Cs2S2 (Immm): theory against experiment

### Volume
| source | value | notes |
|---|---|---|
| r2SCAN meta-GGA | 43.06 Å³/atom | calculated |
| DFT (PBEsol) | 40.78 Å³/atom | calculated |
| DFT (PBE) | 44.07 Å³/atom | calculated |
| r2SCAN+rVV10 | 41.47 Å³/atom | calculated |
| PBEsol+D3 | 40.27 Å³/atom | calculated |
| SCAN+rVV10 | 41.7 Å³/atom | calculated |
| the RPA on the volume (on PBEsol's orbitals) | 41.91 Å³/atom | calculated |
| HSE06 hybrid DFT | 43.38 Å³/atom | calculated |
| measured | 43.97 Å³/atom | diffraction |

### Density
| source | value | notes |
|---|---|---|
| DFT (PBE) | 3.11 g/cm³ | calculated |
| r2SCAN+rVV10 | 3.3 g/cm³ | calculated |
| r2SCAN meta-GGA | 3.18 g/cm³ | calculated |
| HSE06 hybrid DFT | 3.157 g/cm³ | calculated |
| measured | 3.83 g/cm³ | - |